Simulation summary

intermetallic MoW5Pt2 (space group C2/m); HSEsol; mean atomic volume: 15.3 Å^3/atom
Rb2CaCd2Te4 (space group C2/m); PBEsol; mean atomic volume: 35.0 Å^3/atom
calcium copper platinum silicide (CaCuPtSi2) (space group I-4m2), +1.2% biaxial strain parallel to (001); r2SCAN; mean atomic volume: 17.0 Å^3/atom
CoSi (space group Pnma); HSE06; mean atomic volume: 11.1 Å^3/atom
nickel silver antimonide (Ni2AgSb) (space group Fm-3m); SCAN; mean atomic volume: 14.3 Å^3/atom
tin titanium telluride (SnTi2Te6) (space group C2/m); r2SCAN+rVV10; mean atomic volume: 30.0 Å^3/atom
zirconium tin platinum sulfide (Zr2SnPtS8) (space group P3m1); r2SCAN+D3(BJ); mean atomic volume: 21.7 Å^3/atom
intermetallic Mg6Pd2Ga (space group P-3m1); r2SCAN; mean atomic volume: 18.0 Å^3/atom
BaVO2H (space group P4/mmm); BLYP; mean atomic volume: 13.3 Å^3/atom
GaNbO4 (space group C2/m); r2SCAN; mean atomic volume: 12.5 Å^3/atom [measured: GaNbO4 (C2): volume 12.59 Å³/atom (diffraction)]
cesium strontium fluoride (CsSr2F5) (space group I4/mmm); PBEsol; mean atomic volume: 19.8 Å^3/atom
TaNb2S2Se4 (space group P3m1); rVV10; mean atomic volume: 21.8 Å^3/atom
β-CoAl, +2% biaxial strain parallel to (111); HSE03; mean atomic volume: 11.5 Å^3/atom
zinc yttrium oxide (ZnY2O4) (space group Fd-3m); optPBE-vdW; mean atomic volume: 14.6 Å^3/atom
potassium rubidium silver oxide (KRbAg2O4) (space group Amm2), under 5 GPa; AM05; mean atomic volume: 16.8 Å^3/atom
Sc2InAl (space group P4/mmm); vdW-DF-cx; mean atomic volume: 20.6 Å^3/atom